When In1 Pd2 Pt1 (P4/mmm) is calculated with PET-OMat-S (machine-learned potential), the incompressibility is 156 GPa.
When B2 Pb1 Se4 (I422) is calculated with WC, the cell volume per atom is 21.8 A^3/atom.
We ran r²SCAN on zirconium monotelluride (Fm-3m) and found that its cell volume per atom is 25.3 A^3/atom. When ZrTe (P-6m2) is measured, the volume is 23.63 Å³/atom (diffraction).
We ran WC on Ag6 Ba2 In1 (P-3m1) and found that its cell volume per atom is 23.9 A^3/atom.
When Mo1 S7 Te1 W3 (P3m1) is calculated with vdW-DF-C09 (remark: doubtful: the gap is so narrow that the bands may be inverted), the electron effective mass m* is 0.43 m_0.
We ran r²SCAN on Mn5 Pd4 (Immm) (remark: not the ground state; doubtful: it relaxed to a cell whose proportions differ from the given one's by over 8%) and found that its incompressibility is 117 GPa.
When C14 Laves phase TaCo2 (+0.5% biaxial strain in the (0001) plane) is calculated with PET-OMat-S (machine-learned potential), the cell volume per atom is 12.7 A^3/atom. In experiments on unstrained TaCo2 (Fd-3m), the volume is 12.59 Å³/atom (diffraction).
When LaMnPdSb2 (P4/nmm) is calculated with SevenNet-0 (machine-learned potential), the cell volume per atom is 23.5 A^3/atom.
We ran HLE17 on Be1 Cd3 S1 Se3 (P3m1) and found that its orientationally averaged effective hole mass (harmonic average) is 0.464 m_0.
We ran HSE06 on Cd3 Mg1 S3 Te1 (P3m1) (at 4 GPa) and found that its calculated Eg (direct) is 1.134 eV.
When Pt1 Sc1 Ti1 (P-62m) is calculated with PET-OMat-S (machine-learned potential), the incompressibility is 119 GPa.
We ran GGA-PBEsol on S2 Sc3 Se2 (C2/m) and found that its electronic DOS in a window of about ±0.2 eV centered on the Fermi energy is 0.447 states/eV per atom.
We ran revPBE0 on gold trichloride (P21/c) (+1.5% biaxial strain in the (001) plane) and found that its calculated E_gap is 3.12 eV.
We ran WC on Ga1 Si1 Sn1 Y1 (P4/mmm) and found that its electronic DOS in a window of about ±0.2 eV centered on the Fermi energy is 0.418 states/eV per atom.
When Au1 Cd2 In1 Se4 (I-42m) is calculated with GGA-PBEsol, the ρ is 6.390 g/cc, the avg. NN distance rNN is 2.602 Å, the unit-cell parameter a is 6.066 Å, the c lattice constant is 12.04 Å and the mean bond length between the Au site and its 4 nearest neighbours is 2.584 Å.
When B1 Pt6 Y2 (Fm-3m) is calculated with PET-MAD-S 1.6 (machine-learned potential), the formation energy is -1.06 eV per atom.
When TaCoPd6 (P-6m2) is calculated with HSE06, the calculated E_gap is 0.00 eV.
We ran GGA-PBEsol on Ca1 O8 Pt4 (R-3m) and found that its formation energy is -0.80 eV per atom.
We ran HSE06 on InHf3Bi5 (P6/mmm) and found that its calculated E_gap is 0.00 eV.
When 1T-hafnium disulphide (-2% uniaxial strain along [0001]) is calculated with HSE06+D3, the unit-cell parameter a is 3.618 Å, the c lattice constant is 5.902 Å, the ρ is 6.021 g/cc, the avg. NN distance rNN is 2.531 Å, the shortest S–X distance (X in the first shell) is 2.531 Å and the maximum first-shell bond length around sulfur is 2.531 Å. When unstrained HfS2 (hexagonal, P-3m1) is measured, a = 3.64, c = 5.84 Å and the density is 6 g/cm³.
We ran r²SCAN on MgTi2Pt9 (P4/mmm) and found that its cell volume per atom is 15.1 A^3/atom.
When Cr1 P1 S3 (C2/m) (on the lattice of CrPSe3) is calculated with LDA, the electronic DOS in a window of about ±0.2 eV centered on the Fermi energy is 0.364 states/eV per atom, the spin polarisation of the electronic states near the Fermi level is -32.91 % and the maximum spin magnetic moment on a single atom is 3.043 μ_B.
When Eu3 Mg1 Pt4 (P4/mmm) is calculated with PET-OMat-S (machine-learned potential), the G_VRH is 24.84 GPa, the VRH Young's modulus is 67.53 GPa, the C11 is 94.64 GPa, the C12 is 69.85 GPa, the C13 is 68.20 GPa and the C33 is 122.9 GPa.
When As2 Cd2 Ge1 Sb2 Sn1 (P1) is calculated with AM05 (remark: doubtful: it includes the strain energy of another functional's geometry), the formation energy is -0.02 eV per atom.